Simulation summary

With PET-OMat-S (machine-learned potential), we obtain for Cu₃Co₃La₂ (space group Pmmm, no. 47) a mean atomic volume of 16.0 Å3/atom. Calculations on zinc-blende AlP (space group F-43m) with RPBE yield a calculated smallest direct gap of 3.233 eV. Experiment gives AlP (F-43m) a smallest direct gap of 3.62 eV (experimental value from Madelung's handbook). With DFT (PBEsol), we obtain for ordered In₀.₆₂₅Al₀.₃₇₅N (space group P3m1, no. 156) a directionally averaged hole effective mass (harmonic mean) of 0.314 m0. Calculations on Nb₅TaAsP₅ (space group Cm, no. 8) with DFT (PBEsol) yield a ΔE_f of -1.03 eV per atom. With PBEsol+D3(BJ), we obtain for indium monosulfide (InS) (space group C2/m, no. 12) a calculated smallest direct gap of 1.362 eV. When InS (orthorhombic, Pnnm) is measured, the smallest direct gap is 2.58 eV (single crystal, 10 K, optical absorption). Calculations on AuSbTe₂ (space group R-3m, no. 166) with DFT (PBE) yield a mean atomic volume of 27.8 Å3/atom. Calculations on NiPtGe₃ (space group P3m1, no. 156) with DFT (r2SCAN) yield a DOS within ~0.2 eV of E_F of 0.462 states/eV per atom. With SevenNet-l3i5 (machine-learned potential), we obtain for In₂Sc₅N₇ (space group C2/m, no. 12) a Voigt–Reuss–Hill shear modulus of 109.8 GPa and a Young's modulus E in the Hill approximation of 275.6 GPa.